DFT results

Task: estimate the GLLB-SC result for zinc orthovanadate (Zn$_3$V$_2$O$_8$) in R-3m (+2% biaxial strain in the (0001) plane).
Answer: theoretical bandgap energy 4.56 eV
Experiment gives unstrained Zn3V2O8 (Cmce) a band gap of 2.96 eV (powder, UV-vis absorption edge with integrating sphere).

Task: estimate the evGW0@PBEsol result for Sc$_4$Ag$_4$Te$_7$Se in R3m.
Answer: theoretical bandgap energy 1.27 eV

Task: estimate the hybrid DFT (HSE06) result for BaYNaTe$_3$ in Cmcm.
Answer: theoretical bandgap energy 1.60 eV

Q: What does vdW-DF2 give for epsilon-nickel nitride (+3% biaxial strain in the (10-10) plane)?
A: The theoretical bandgap energy is 0.00 eV.

Task: estimate the hybrid DFT (HSE06) result for CuAgSiSSe$_2$ in P2$_1$.
Answer: theoretical bandgap energy 1.95 eV

Q: What does hybrid DFT (HSE06) give for MoSn$_2$S$_5$Se in P3m1?
A: The theoretical bandgap energy is 0.00 eV.

Q: What does revM06 give for AgLiIn2Te4 in C2?
A: The theoretical bandgap energy is 3.20 eV.

Q: What does HSE06+D3(BJ) give for GeS in Imma (at 1.5 GPa)?
A: The theoretical bandgap energy is 0.82 eV.
Experiment gives GeS (orthorhombic, Pnma) at ambient pressure a band gap of 1.8 eV.

Q: What does optB88-vdW give for Zr2NiPt in Pmc21?
A: The theoretical bandgap energy is 0.00 eV.

Q: What does MS1 give for InAl3S4 in P63mc (+3% biaxial strain in the (0001) plane)?
A: The theoretical bandgap energy is 1.75 eV.

Q: What does hybrid DFT (HSE06) give for In$_4$N$_2$AsSb in Pmm2?
A: The theoretical bandgap energy is 0.00 eV.

Q: What does hybrid DFT (HSE06) give for TiRh$_4$Zn$_2$Ge in P4/mmm (+1% biaxial strain in the (001) plane)?
A: The theoretical bandgap energy is 0.00 eV.

Task: estimate the DFT (LDA) result for tantalum monosulfide (TaS) in I4$_1$md.
Answer: theoretical bandgap energy 0.00 eV

Task: estimate the rev-vdW-DF2 result for Al$_2$SeS in Cm.
Answer: theoretical bandgap energy 1.55 eV

Task: estimate the DFT-PBEsol result for MgTiPt$_4$Ga$_2$ in Amm2 (on the lattice of MgScPt4Ga2).
Answer: theoretical bandgap energy 0.00 eV

Q: What does HSE12s give for WCu$_8$ in I4/mmm (on the lattice of WIr8)?
A: The theoretical bandgap energy is 0.00 eV.

Task: estimate the hybrid DFT (HSE06) result for CaGa4O7 in C2/c (+1.6% uniaxial strain along [100]).
Answer: theoretical bandgap energy 4.45 eV

Task: estimate the hybrid DFT (HSE06) result for LaYRe$_2$CSi$_2$ in Cm.
Answer: theoretical bandgap energy 0.00 eV

Q: What does r2SCAN+D3(BJ) give for InAl$_2$GaN$_3$As in Pm?
A: The theoretical bandgap energy is 0.00 eV.

Q: What does RS-DDH give for C$_{28}$H$_{22}$O$_2$S$_4$ in P2$_1$/c (at 1.5 GPa)?
A: The theoretical bandgap energy is 1.85 eV.

Q: What does HSE06+D3(BJ) give for Ti$_3$SSe$_3$Te$_2$ in P3m1?
A: The theoretical bandgap energy is 0.00 eV.

Task: estimate the DD-RSH-CAM result for C$_{10}$H$_7$F$_2$NO$_3$S in P-1.
Answer: theoretical bandgap energy 6.13 eV

Task: estimate the DFT-PBEsol result for MgSnCl$_6$ in R-3.
Answer: theoretical bandgap energy 2.29 eV

Task: estimate the rSCAN result for YRu$_4$Si$_6$ in I-42m (-4.5% uniaxial strain along [110], other dimensions held).
Answer: theoretical bandgap energy 0.00 eV

Q: What does rVV10 give for Al$_2$OTeCl$_2$ in Pmmn (at 1 GPa)?
A: The theoretical bandgap energy is 0.00 eV.

Task: estimate the DFT (r2SCAN) result for Sn₄Ge₄SeSTe₆ in Pm (biaxially strained by +2% in the (001) plane).
Answer: theoretical bandgap energy 0.34 eV

Task: estimate the hybrid DFT (HSE06) result for Al$_4$TaC$_5$ in I4/m.
Answer: theoretical bandgap energy 0.00 eV

Task: estimate the N12-SX result for In$_3$Ga$_3$PSb$_5$ in Pmm2.
Answer: theoretical bandgap energy 0.00 eV

Task: estimate the hybrid DFT (HSE06) result for FePt3Pd3 in Cm (on the lattice of FeCo3Pd3).
Answer: theoretical bandgap energy 0.00 eV

Q: What does rev-vdW-DF2 give for Pb$_5$SnSe$_3$S$_3$ in P4/mmm?
A: The theoretical bandgap energy is 0.00 eV.

Task: estimate the hybrid DFT (HSE06) result for RuNi$_5$ in Amm2 (+1.2% biaxial strain in the (010) plane).
Answer: theoretical bandgap energy 0.00 eV

Q: What does hybrid DFT (HSE06) give for a two-dimensional structure of In$_2$Si$_2$P$_3$Br$_3$?
A: The theoretical bandgap energy is 2.43 eV.